Computed values

AlGeTe3 (No. 162) by GW (G₀W₀@PBEsol) => computed smallest direct gap 1.646 eV
ordered In0.8Al0.2P0.4As0.6 (No. 160) by LDA (remark: doubtful: the gap is so narrow that the bands may be inverted) => hole mass (harmonic mean over directions) 0.068 m_e
Ta2MoS4Se2 (No. 187), +3% biaxial strain in the (0001) plane, other dimensions held by r²SCAN+rVV10 => mean distance to the nearest neighbour 2.515 Å, shortest distance from S to its first shell of neighbours 2.494 Å, longest distance from S to its first shell of neighbours 2.499 Å
NiCo2 (No. 227), on the lattice of RhCo2 by PBEsol => net magnetic moment 1.38 μB/atom
2H-NbS2, started as trigonal prismatic (2H) by rVV10 => computed band gap 0.00 eV; vs experiment: band gap = 0 eV (a metal, no gap)
CdCN2 (No. 194) by PET-OMat-S (machine-learned potential) => lowest optical phonon at the zone centre (negative if imaginary) 44.88 cm⁻¹
Sr3PbO4 (No. 221), on the lattice of Sr3CaO4 by PBEsol => bulk modulus 120 GPa
C7H7NO2Se4 (No. 14) by PBEsol+D3(BJ) (remark: doubtful) => mean electron effective mass 3.33 m_e
Sc2TiN3 (No. 65) by MACE-MPA-0 (machine-learned potential) => volume 10.8 Å³/atom
Li2BeSiTe4 (No. 40) by LDA (remark: doubtful: it includes the strain energy of another functional's geometry) => energy relative to the I-4 order 134.9 meV/atom
ordered WSe1.25S0.75 (No. 8), +1.5% uniaxial strain along [010], other dimensions held by r²SCAN+D3(BJ) => energy relative to the unstrained cell 2.832 meV/atom, uniaxial stress, positive in tension 3.139 GPa
V4NiGaC2 (No. 187) by PBEsol => formation energy -0.48 eV/atom
ordered ScP0.5As0.5 (No. 194) by HISS+SOC => density of states within about 0.2 eV of the Fermi level 0.071 states/eV per atom
Pb3Sn2BeTe6 (No. 12) by r2SCAN => mean electron effective mass 0.17 m_e
ZrS2 (No. 186), -0.5% biaxial strain in the (0001) plane by HSE06+D3 => lattice constant a 3.644 Å, lattice constant c 12.16 Å, density 3.689 g/cm³, mean distance to the nearest neighbour 2.552 Å, shortest distance from Zr to its first shell of neighbours 2.552 Å, longest distance from Zr to its first shell of neighbours 2.553 Å; vs experiment: unstrained ZrS2 (P-3m1): density = 3.82 g/cm³ (pycnometry)
Sc4CAs2 (I4/mmm) by PET-OMat-S (machine-learned potential) => formation energy -0.97 eV/atom